DFT results

DFT-r2SCAN run on Li3La3Sb4(100) in I-43d (remark: may be polar) finished: surface formation energy = 0.65 J/m²
DFT-r2SCAN run on Hf3ZrN2 in C2/m, (100) surface finished: WF = 4.64 eV
DFT-r2SCAN run on Pd2CuAl(112) in I4/mmm finished: surface formation energy = 1.55 J/m²
DFT-r2SCAN run on Cu6Al19S32 in Cm finished: V/N = 20.1 Å³/atom
DFT-HSE06 run on Mg2Sc2O5 in Pbam finished: calculated VBM–CBM gap = 3.75 eV
DFT-r2SCAN run on Al4SiC4 in I-42m finished: bulk modulus B_0 = 168 GPa [measured: Al4SiC4 (P63mc): bulk modulus 182 GPa (powder, 295 K, energy-dispersive synchrotron X-ray diffraction to 6 GPa)]
r2SCAN+rVV10 run on Li2Rh3Sn(10-12) in P-3m1 finished: WF = 3.95 eV
derived from a search for surface states (r2SCAN) run on CaScAl3O7 in Cc (remark: a learned potential puts a cut that couldn't be used 0.14 J/m² lower) finished: surface-to-bulk band gap ratio (semilocal DFT) = 61 %
the study of adsorption in HSE06+D4 (starting from r2SCAN's structures) run on Ti28Au12Si2C21(001) in P1 (remark: on one of two sides that nearly tie) finished: E_ads(Cl) from HSE06+D4 = -1.44 eV
DFT-r2SCAN run on Sr5LaV2O7N3(100) in P2_1 finished: adsorption energy of intact H2 (r²SCAN) = -0.13 eV
DFT-r2SCAN run on Gd2Si2O7 in C2/m finished: net magnetic moment μ = 0.00 μB/atom
DFT-r2SCAN run on TlBiMoO5 in P-1 finished: E_f = -1.68 eV atom⁻¹
DD-RSH-CAM run on Cs2Pb2O3 in Pnma finished: calculated fundamental gap at the DD-RSH-CAM level = 4.61 eV
DFT-r2SCAN run on MgTe in Pm-3n finished: shear modulus = 7 GPa, Young's modulus of elasticity = 20 GPa
DFT-PBEsol run on UCo2B2(105) in I4/mmm, non-spin-polarized finished: surface formation energy = 2.64 J/m²
DFT-HSE06 run on Ba3In3Ge2TaO14 in P3 finished: V/N = 15.8 Å³/atom